* monoclinic Sr2SiN2Cl2 (space group C2/m, no. 12): r2SCAN+rVV10 hole mass (harmonic mean over directions) 1.990 m_e, shear modulus (Hill average) 16.95 GPa, Young's modulus (Hill average) 45.09 GPa, Poisson's ratio (Hill average) 0.330, longitudinal speed of sound in a polycrystal 4.567 km/s
* InSbTe3, sheet, -2% biaxial strain in its plane: DFT (PBE) (remark: doubtful) ionization potential 4.6 eV
* cubic Rb2SiF6: r2SCAN meta-GGA (remark: without LO-TO splitting) top optical phonon 726 cm⁻¹ [observed: highest zone-centre phonon = 732 cm⁻¹ (powder, infrared absorption in Nujol mull)]
* cubic KCu3MnS4 (space group P-43m, no. 215), -0.75% equibiaxial strain in (001): MACE-MPA-0 (machine-learned potential) energy relative to the unstrained cell 0.297 meV/atom, mean in-plane stress, positive in tension -0.301 GPa